Simulation summary

When In$_{4}$YSc$_{3}$N$_{8}$ (P3m1) (-1% equibiaxial strain in (11-20)) is calculated with LAK, the theoretical smallest direct gap is 1.504 eV.

We ran vdW-DF-cx on cubic perovskite SrHfO$_{3}$ and found that its theoretical smallest direct gap is 3.958 eV. Experiment gives SrHfO3 (Pnma) a band gap of 6.1 eV (film, spectroscopic ellipsometry).

We ran HSE06@PBE on Cd$_{2}$TeSe (P-4m2) (-3.6% biaxial (110) strain at constant perpendicular cell length) and found that its theoretical smallest direct gap is 1.272 eV.

We ran HSE on TiO2 (P42/mnm) (on the lattice of GeO2) and found that its theoretical smallest direct gap is 3.476 eV. Measurements on unstrained TiO2 (rutile, P42/mnm) find a smallest direct gap of 3.2 eV.

We ran HSEsol on SnSiN$_{2}$O (Cc) and found that its theoretical smallest direct gap is 3.660 eV.

When GaBAsP (R3m) (uniaxially strained by -0.75% along [1-100]) is calculated with LDA, the theoretical smallest direct gap is 1.190 eV.

When InAlO$_{3}$ (R3m) (-3% equibiaxial strain in (11-20)) is calculated with GW (G0W0@PBE), the theoretical smallest direct gap is 4.380 eV.

When SrI$_{2}$ (Fm-3m) (+1.5% equibiaxial strain in (001)) is calculated with PBE+D3(BJ), the theoretical smallest direct gap is 3.029 eV.

When ZrSi$_{2}$O$_{6}$ (C222) (cell parameters taken from GeSi$_{2}$O$_{6}$) is calculated with GGA-PBE, the theoretical smallest direct gap is 4.743 eV.

When HfTiSi$_{2}$O$_{8}$ (I-4m2) (-2.4% equibiaxial strain in (001)) is calculated with GGA-PBE, the theoretical smallest direct gap is 2.861 eV.

We ran GGA-PBE on Tl$_{4}$Ga$_{4}$S$_{3}$Se$_{5}$ (P3m1) (remark: doubtful: the gap is so narrow that the bands may be crossed or inverted) and found that its theoretical smallest direct gap is 0.076 eV.

We ran GW (G0W0@PBE) on HgTe (P3221) (+1% biaxial strain in the (0001) plane) and found that its theoretical smallest direct gap is 1.344 eV. When unstrained HgTe (F-43m) is measured, the band gap is 0.0 eV (300 K).

We ran RPBE on KLaHf2O6 (Amm2) and found that its theoretical smallest direct gap is 3.791 eV.

When PtS$_{2}$ (Fd-3m) (cell parameters taken from SnS$_{2}$) is calculated with GGA-PBE, the theoretical smallest direct gap is 1.186 eV.

We ran r2SCAN+SOC on Hf$_{3}$TiO$_{8}$ (I-42m) and found that its theoretical smallest direct gap is 4.024 eV.

We ran vdW-DF on InAl$_{3}$O$_{6}$ (Cm) and found that its theoretical smallest direct gap is 2.754 eV.